Simulation summary

| Formula | Symmetry | Method | Remark | Heat of formation [eV/atom] | experimental value |
|---|---|---|---|---|---|
| AcHO<sub>2</sub> | No. 11 | LDA | doubtful: it includes the strain energy of another functional's geometry | -2.86 | - |
| Ga7Te10 | R32 | LDA | doubtful: it includes the strain energy of another functional's geometry | -0.26 | formation enthalpy = -958 kJ/mol, or -0.584 eV per atom (relying on a tabulated enthalpy of Ga₂Te₃, at 298 K, by the electromotive force method) |
| MgZn<sub>2</sub>S<sub>2</sub>Te | No. 44 | MS0 | doubtful: it includes the strain energy of another functional's geometry | -0.85 | - |
| Co<sub>4</sub>InS<sub>8</sub> | No. 216 | PET-OMat-S (machine-learned potential) | - | -0.40 | - |